Computed values

At the a thermal average over PBEsol's bands (fitted to HSE06's) level, α-Ga2O3 (carriers: electrons) shows a HSE06 conductivity effective mass of electrons of 0.266 m_0.
At the r2SCAN level, Mn2LiTe3 (space group R3m) shows a bulk elastic modulus of 35 GPa.
According to r2SCAN, Sn4Sb (space group C2/m) has a bulk elastic modulus of 54 GPa.
According to r2SCAN, Be13B6 (space group C2/m) has an average volume per atom of 7.7 Å³ per atom.
At the r2SCAN level, Al2B5 (space group C2/m) shows a shear modulus of 123 GPa and a Young's modulus (Y) of 303 GPa.
At the LDA level, SrGaSn (space group P-6m2) shows an average volume per atom of 26.6 Å³ per atom. Experiment gives SrGaSn (P63/mmc) a volume of 27.91 Å³/atom (diffraction).
According to r2SCAN, TaSi (space group Cmcm) has a formation enthalpy of -0.44 eV atom⁻¹.
According to r2SCAN, MnPb2O4 (space group P4_2/mbc) has an average volume per atom of 15.4 Å³ per atom. In experiments on MnPb2O4 (P-421c), the volume is 14.98 Å³/atom (diffraction).
According to r2SCAN, the Mo3Ga4Mn2BeZnO16 (01-12) surface (space group P3m1) (remark: may be polar) has a specific surface energy of 1.44 J m-2.
According to r2SCAN+rVV10, MgBiSe2 (space group R-3m) has a net magnetization of 0.00 Bohr magnetons per atom.
According to an optimally tuned hybrid (PBE-based), AgNbO3 (space group R-3) has a tuned short-range exact-exchange admixture of 41.6 % and a second central moment of the Wannier function used in the tuning procedure of 0.75 Å².
According to r2SCAN+rVV10, Sr4Dy4AgCu2AuTe6Se6 (space group Pm) has a Young's modulus (Y) of 55 GPa.
At the r2SCAN+rVV10 level, the BiLa3Se3 (110) surface (space group Pm-3m) (remark: may be polar) shows a specific surface energy of 0.90 J m-2.
At the vdW-DF-cx level, Ge2Se3 (space group R-3m) shows a density ρ of 5.84 g/cc, an energy relative to the most stable decomposition products of 2 meV per atom and an electronic density of states at the Fermi level N(EF) of 0.45 per eV per atom.
At the G₀W₀@r2SCAN level, HgAu5Si (space group P4/mmm) (start: r²SCAN) shows a G0W0 quasiparticle lifetime of electrons 2 eV above the Fermi level of 12.8 fs, a G0W0 electron inelastic mean free path at 2 eV of 13.0 nm, a quasihole lifetime at 2 eV from one-shot GW of 15.2 fs, an inelastic scattering length of holes at 2 eV in the G0W0 approximation of 12.7 nm and a G0W0 electron inelastic mean free path at 5 eV of 2.7 nm.
According to r2SCAN, Sr2CaSbO6 (space group P21/c) (remark: the magnetic order is undecided) has a net magnetization of 0.10 Bohr magnetons per atom.
At the SCAN level, V2LiO4 spinel shows an average volume per atom of 9.8 Å³ per atom. Experiment gives V2LiO4 (Fd-3m) a volume of 10.00 Å³/atom (295 K, diffraction).
According to r2SCAN, MnZrB4 (space group P6/mmm) has a density ρ of 5.80 g/cc, an energy relative to the most stable decomposition products of 35 meV per atom, a cohesive energy (E_coh) of 6.28 eV atom⁻¹ and an electronic density of states at the Fermi level N(EF) of 0.11 per eV per atom.
At the r2SCAN level, IrZrY2 (space group Pnma) (wavelength: 633, thickness: 10) shows a lowest of the three principal plasma energies of 2.02 eV, an ωp,mid/ωp,max (principal values) of 0.82, a R(633 nm) of 53 %, a LSPR quality factor −ε′/ε″ (λ = 633 nm) of 0.07, a lightness L* of 76 and an a* (redness/greenness) of 1.
At the r2SCAN level, Y2TeS2 (space group P-3m1) shows a net magnetization of 0.00 Bohr magnetons per atom.
According to HSE06, (NO)(PF6) (space group R3) has a theoretical lowest direct bandgap of 4.32 eV.
According to r2SCAN, Cs2SnGe (space group I-4c2) has a density ρ of 4.38 g/cc, an energy relative to the most stable decomposition products of 17 meV per atom and a cohesive energy (E_coh) of 2.48 eV atom⁻¹.
According to r2SCAN, the Sn3Th10O26 (210) surface (space group P2/c) has a specific surface energy of 1.88 J m-2.
At the HSE06+D3 level, ScBiTe3 (space group Pnma) shows a formation enthalpy of -0.82 eV atom⁻¹.